formula & symmetry & functional & result & experiment \\
\hline
cubic STO & - & HSE06 & calculated E_g (direct) 3.73 eV; calculated E_g (with SOC) 3.34 eV; theoretical density 5.16 g cm⁻³; signed distance to the hull of all other phases (positive above) -35 meV atom⁻¹ & smallest direct gap = 3.75 eV (perovskite, ellipsometry), band gap = 3.2 eV (cubic perovskite), density = 5.12 g/cm³ (293 K) \\
orthorhombic InAsSe3 & Cmc2_1, orthorhombic & HSE06 & calculated E_g (direct) 1.63 eV; calculated E_g (with SOC) 1.05 eV & - \\
monoclinic VInO2F4 & P2/c, monoclinic & HSE06 & calculated E_g (direct) 3.27 eV; calculated E_g (with SOC) 3.27 eV & - \\
trigonal B13C3N12 & P-3m1, trigonal & r2SCANh & calculated E_g (direct) 2.22 eV; theoretical density 2.17 g cm⁻³; signed distance to the hull of all other phases (positive above) 38 meV atom⁻¹ & - \\
monoclinic ZnCuAgSiS4 & Pc, monoclinic & HSE06 & calculated E_g (direct) 3.00 eV; calculated E_g (with SOC) 2.94 eV; theoretical density 4.15 g cm⁻³; signed distance to the hull of all other phases (positive above) -1 meV atom⁻¹ & - \\
Ba6Ga12O23(O2) & C2 & HSE06 & calculated E_g (direct) 4.81 eV; calculated E_g (with SOC) 4.80 eV & - \\
tetragonal Ga5CuS8 & P-42m, tetragonal & HSE06 & calculated E_g (direct) 2.43 eV; calculated E_g (with SOC) 2.26 eV & Ga5CuS8 (amorphous): band gap = 2.0 eV (film, spray-pyrolysed) \\
KVN2 & C2/c & HSE06 & calculated E_g (direct) 1.99 eV & - \\